DFT results

formula  symmetry  system  functional  V/N [Å3/atom]  lab value
monoclinic YBS3  C2/m  +2.25% (001) biaxial strain  PET-OMAD-S (machine-learned potential)  18  -
rhombohedral lithium radium antimonide Li4RaSb2  R-3m  -  PET-MAD-S 1.6 (machine-learned potential)  26  -
rhombohedral InB4NAs4  R3m  -  r2SCAN  14  -
monoclinic AuNO2F6  P2/m  P = 1.5 GPa  PBEsol+D3(BJ)  12  -
rhombohedral ordered In0.5Al0.5TiSb2  R3m  -  r2SCAN  29  -
hexagonal Pt-Cd compound PtCd5  P-6m2  -  LDA  18  -
half-Heusler ScRhTe  -  -  HSE06  20  -
rhombohedral cesium scandium sulfide CsScS2  R3m  -  r²SCAN+rVV10  26  -
zinc blende ZnO  -  +1.2% uniaxial deformation along [001]  rSCAN  12  unstrained ZnO (P63mc): volume 11.90 Å³/atom (293 K, diffraction)
trigonal ordered In0.5Ga0.5Se0.5Te0.5  P3m1  -1% (0001) biaxial strain  r²SCAN+D3(BJ)  30  -
monoclinic Pt-Rh-Cu compound PtRhCu10  C2/m  -  r²SCAN+D3(BJ)-ATM  12  -
cubic barium antimonide Ba2Sb  Fm-3m  -  r²SCAN-L  46  -
tetragonal CaGeN  P4/nmm  -  HISS  16  -
hexagonal ordered RbAgSe0.5Te0.5  P-6m2  -3% (10-10) biaxial strain  r²SCAN+SOC  31  -
monoclinic thallium mercury telluride Tl2HgTe2  P21/m  -  LDA  31  -
ZrAu2Al  Fm-3m  -  PBEsol  18  -
CuAu-type In0.5Ga0.5P  -  (1,1) superlattice  AM05  23  -
scheelite-type HfSiO4  I41/a  -1.2% biaxial strain in the (110) plane  PBEsol  10  unstrained HfSiO4 (I41/amd): volume 10.73 Å³/atom (diffraction)
orthorhombic ordered LaZnAl2Si0.5Ge0.5  Amm2  -  HISS  20  -
tetragonal Ba-Pt-Pb compound BaPtPb3  I4mm  -  optB88-vdW  32  -
orthorhombic magnesium lithium vanadium oxide MgLiVO4  Cmcm  P = 2.5 GPa  PET-OMAD-S+D3(BJ) (machine-learned potential)  10  MgLiVO4 (Cmcm) at ambient pressure: volume 10.80 Å³/atom (293 K, diffraction)
V4SiSnC2  P-6m2  -  HSE06  12  -
monoclinic Sc-Mn-Sn compound Sc2Mn3Sn  C2/m  -  PET-OMat-S (machine-learned potential)  17  -
tetragonal ordered LiMg0.5Zn0.5As  P-4m2  -  PET-OMat-S (machine-learned potential)  19  -